Calculated properties

When titanium(IV) carbide [P-6m2] is calculated with PET-MAD-S 1.6 (machine-learned potential) (remark: doubtful: the cell is unstable against strain in DFT), the G_VRH is 68.62 GPa, the Young's modulus (Voigt–Reuss–Hill average) is 185.4 GPa and the νH is 0.351. Experiment gives TiC (Fm-3m) a shear modulus of 186 GPa (single crystal, 298 K) and a Poisson's ratio of 0.188 (298 K). Experiment gives TiC (NaCl type, Fm-3m) a Young's modulus of 451 GPa (298 K). When BaN6 [P21/m] is calculated with PET-OMat-S (machine-learned potential), the G_VRH is 11.92 GPa, the Young's modulus (Voigt–Reuss–Hill average) is 31.95 GPa, the νH is 0.340, the longitudinal wave speed cL in a polycrystal is 3.986 km/s, the shear sound speed (polycrystalline) is 1.962 km/s and the Debye temperature ΘD from the average sound velocity is 255.3 K. We ran r2SCAN on SrLi2Ag [Cmcm] and found that its G_VRH is 10.78 GPa, its Young's modulus (Voigt–Reuss–Hill average) is 27.63 GPa, its νH is 0.282, its longitudinal wave speed cL in a polycrystal is 3.285 km/s, its shear sound speed (polycrystalline) is 1.810 km/s and its Debye temperature ΘD from the average sound velocity is 201.6 K. When intermetallic Ta2CrCu [P4/mmm] is calculated with PET-OMat-S (machine-learned potential), the G_VRH is 64.46 GPa, the Young's modulus (Voigt–Reuss–Hill average) is 174.5 GPa, the elastic constant C11 is 292.6 GPa, the elastic constant C12 is 153.3 GPa, the elastic constant C13 is 157.2 GPa and the elastic constant C33 is 265.3 GPa. We ran MACE-MPA-0 (machine-learned potential) on IrCo4Rh2 [R3m] and found that its G_VRH is 127.3 GPa, its Young's modulus (Voigt–Reuss–Hill average) is 326.4 GPa, its elastic constant C11 is 465.3 GPa, its elastic constant C12 is 173.9 GPa, its elastic constant C13 is 134.8 GPa and its elastic constant C33 is 429.3 GPa. We ran PET-MAD-S 1.6+D3(BJ) (machine-learned potential) on lead(II) titanate [P21/m] and found that its G_VRH is 34.91 GPa, its Young's modulus (Voigt–Reuss–Hill average) is 84.74 GPa, its νH is 0.213, its longitudinal wave speed cL in a polycrystal is 3.767 km/s, its shear sound speed (polycrystalline) is 2.273 km/s and its Debye temperature ΘD from the average sound velocity is 304.1 K. Measurements on PbTiO3 (P4mm) find a Young's modulus of 81 GPa (298 K). Measurements on PbTiO3 (phase not stated) find a Poisson's ratio of 0.2 (approximate, ceramic with PbTiO3 main phase). Measurements on PbTiO3 (P4mm) find a Debye temperature of 337 K (polycrystal, calorimetric, specific heat). When ordered SnHg0.5Zn0.5S2 [Cm] is calculated with MACE-MPA-0 (machine-learned potential), the G_VRH is 14.57 GPa, the Young's modulus (Voigt–Reuss–Hill average) is 39.06 GPa, the νH is 0.340, the longitudinal wave speed cL in a polycrystal is 3.401 km/s, the shear sound speed (polycrystalline) is 1.674 km/s and the Debye temperature ΘD from the average sound velocity is 190.8 K. When Al3Ga4NP6 [R3m] is calculated with MACE-MPA-0 (machine-learned potential), the G_VRH is 39.82 GPa, the Young's modulus (Voigt–Reuss–Hill average) is 104.1 GPa, the elastic constant C11 is 143.5 GPa, the elastic constant C12 is 65.80 GPa, the elastic constant C13 is 55.13 GPa and the elastic constant C33 is 170.6 GPa. When CdNa2GeO4 [I-4] is calculated with MACE-MPA-0 (machine-learned potential), the G_VRH is 21.84 GPa, the Young's modulus (Voigt–Reuss–Hill average) is 58.73 GPa, the elastic constant C11 is 94.03 GPa, the elastic constant C12 is 42.14 GPa, the elastic constant C13 is 57.53 GPa and the elastic constant C33 is 67.31 GPa. We ran EAM (force field) on intermetallic Ni2AgAl4 [R3m] (remark: doubtful: it relaxed to a cell whose proportions differ from the given one's by over 8%) and found that its G_VRH is 36.40 GPa, its Young's modulus (Voigt–Reuss–Hill average) is 97.37 GPa, its elastic constant C11 is 158.3 GPa, its elastic constant C12 is 78.37 GPa, its elastic constant C13 is 67.85 GPa and its elastic constant C33 is 154.4 GPa. We ran PET-OMAD-S (machine-learned potential) on intermetallic SrIn [Pm-3m] and found that its G_VRH is 12.74 GPa, its Young's modulus (Voigt–Reuss–Hill average) is 33.59 GPa, its relative total energy (R-3m phase taken as zero) is -93.02 meV per atom, its νH is 0.319, its longitudinal wave speed cL in a polycrystal is 3.015 km/s and its shear sound speed (polycrystalline) is 1.556 km/s. When RbBaRhF6 [F-43m] is calculated with PET-MAD-S 1.6 (machine-learned potential), the G_VRH is 22.12 GPa, the Young's modulus (Voigt–Reuss–Hill average) is 56.89 GPa, the elastic constant C11 is 78.25 GPa, the elastic constant C12 is 27.30 GPa, the elastic constant C44 is 20.13 GPa and the νH is 0.286. We ran PET-OMat-S (machine-learned potential) on Ti3CrTe6 (titanium chromium telluride) [R-3] and found that its G_VRH is 34.25 GPa, its Young's modulus (Voigt–Reuss–Hill average) is 77.45 GPa, its elastic constant C11 is 78.24 GPa, its elastic constant C12 is 11.79 GPa, its elastic constant C13 is 19.12 GPa and its elastic constant C33 is 59.03 GPa. When Cu9NTe3 [Pm-3m] is calculated with PET-MAD-S 1.6 (machine-learned potential), the G_VRH is 12.03 GPa, the Young's modulus (Voigt–Reuss–Hill average) is 34.54 GPa, the elastic constant C11 is 100.2 GPa, the elastic constant C12 is 83.88 GPa, the elastic constant C44 is 15.60 GPa and the νH is 0.436. We ran MACE-MPA-0 (machine-learned potential) on Sc3In3HfSe8 (scandium indium hafnium selenide) [R-3m] and found that its G_VRH is 23.50 GPa, its Young's modulus (Voigt–Reuss–Hill average) is 57.07 GPa, its elastic constant C11 is 74.33 GPa, its elastic constant C12 is 13.70 GPa, its elastic constant C13 is 15.02 GPa and its elastic constant C33 is 64.04 GPa. When intermetallic Pt5LiAg2 [I4/mmm] is calculated with PET-MAD-S 1.6 (machine-learned potential), the G_VRH is 51.73 GPa, the Young's modulus (Voigt–Reuss–Hill average) is 139.8 GPa, the elastic constant C11 is 203.5 GPa, the elastic constant C12 is 143.0 GPa, the elastic constant C13 is 128.4 GPa and the elastic constant C33 is 203.6 GPa. We ran MACE-MPA-0 (machine-learned potential) on AlB2-type niobium diboride and found that its G_VRH is 196.4 GPa, its Young's modulus (Voigt–Reuss–Hill average) is 473.9 GPa, its elastic constant C11 is 543.7 GPa, its elastic constant C12 is 94.20 GPa, its elastic constant C13 is 197.5 GPa and its elastic constant C33 is 366.8 GPa. Experiment gives it a Young's modulus of 637 GPa (ε, AlB2 type). We ran SevenNet-l3i5 (machine-learned potential) on intermetallic CuAuSn6 [R-3] and found that its G_VRH is 5.10 GPa, its Young's modulus (Voigt–Reuss–Hill average) is 14.79 GPa, its elastic constant C11 is 65.11 GPa, its elastic constant C12 is 54.81 GPa, its elastic constant C13 is 43.81 GPa and its elastic constant C33 is 47.96 GPa. When Hf2FeSi [Cmcm] is calculated with MACE-MPA-0 (machine-learned potential), the G_VRH is 69.54 GPa, the Young's modulus (Voigt–Reuss–Hill average) is 176.1 GPa, the νH is 0.266, the longitudinal wave speed cL in a polycrystal is 4.393 km/s, the shear sound speed (polycrystalline) is 2.480 km/s and the Debye temperature ΘD from the average sound velocity is 324.6 K. When Fe2Co5Ni2Si (iron cobalt nickel silicide) [P4/mmm] is calculated with PET-OMat-S (machine-learned potential), the G_VRH is 76.12 GPa, the Young's modulus (Voigt–Reuss–Hill average) is 201.4 GPa, the elastic constant C11 is 302.7 GPa, the elastic constant C12 is 96.00 GPa, the elastic constant C13 is 167.9 GPa and the elastic constant C33 is 238.2 GPa. We ran SevenNet-l3i5 (machine-learned potential) on Ru3Ge [Pm-3m] and found that its G_VRH is 29.63 GPa, its Young's modulus (Voigt–Reuss–Hill average) is 85.94 GPa, its elastic constant C11 is 301.2 GPa, its elastic constant C12 is 283.1 GPa, its elastic constant C44 is 61.80 GPa and its νH is 0.451. When intermetallic Fe7Pd [I4/mmm] is calculated with SevenNet-0 (machine-learned potential), the G_VRH is 35.11 GPa, the Young's modulus (Voigt–Reuss–Hill average) is 98.26 GPa, the elastic constant C11 is 227.2 GPa, the elastic constant C12 is 116.5 GPa, the elastic constant C13 is 150.2 GPa and the elastic constant C33 is 177.2 GPa. When Ga4P3Bi [I-42m] is calculated with r2SCAN, the G_VRH is 47.10 GPa, the Young's modulus (Voigt–Reuss–Hill average) is 116.0 GPa, the elastic constant C11 is 117.0 GPa, the elastic constant C12 is 49.73 GPa and the elastic constant C13 is 49.69 GPa. We ran SevenNet-0 (machine-learned potential) on Hg2Mg3Se5 [R3m] and found that its G_VRH is 14.63 GPa, its Young's modulus (Voigt–Reuss–Hill average) is 39.59 GPa, its elastic constant C11 is 69.21 GPa, its elastic constant C12 is 34.46 GPa, its elastic constant C13 is 30.95 GPa and its elastic constant C33 is 72.52 GPa.